crystal, space group, case, theory, result, experiment
C4H6O3, "P21/c, monoclinic", -, r2SCAN+rVV10, volume per atom 8.0 Å³/atom, "volume = 8.72 Å³/atom (110 K, diffraction)"
FeGaTeO6, P-31c, -, HSE06, calculated Eg^dir 3.51 eV; density ρ 6.12 g/cm^3; decomposition energy (negative if stable) 74 meV/atom, -
InAsTe3, "P21/m, monoclinic", -, r2SCANh, volume per atom 31.1 Å³/atom, -
Zn5Pd5La2, "Pmmm, orthorhombic", -, r2SCAN, modulus of rigidity (G) 35 GPa; E 96 GPa, -
wurtzite-stannite CdCu2GeS4, "Pmn21, orthorhombic", "neutral vacancy on the sulfur sublattice, μ_S at the S-rich limit", r2SCANh, formation energy 2.17 eV, -
In2Cd3Se6, "P3m1, trigonal", -, r2SCAN+rVV10, formation energy -0.65 eV/atom, -
AuK2As, "Cmcm, orthorhombic", -, r2SCAN, volume per atom 29.4 Å³/atom, -
GaZn3Ca, "I4mm, tetragonal", -, r2SCAN, net spin moment 0.00 Bohr magnetons per atom, -
Ru8CuSr7F48, "P1, triclinic", -, r2SCAN, density ρ 4.67 g/cm^3; decomposition energy (negative if stable) 15 meV/atom; cohesion energy 4.45 eV/atom, -
cristobalite-type BAsO4, -, neutral vacancy on the oxygen sublattice, HSE06, M_tot(with vacancy) − M_tot(pristine) 0.00 Bohr magnetons, -
WSr3O6, "P21/c, monoclinic", -, HSE06, formation energy -2.78 eV/atom, -
corundum-type Ta2Mg4O9, -, -, r2SCAN, volume per atom 10.7 Å³/atom, volume = 10.82 Å³/atom (diffraction)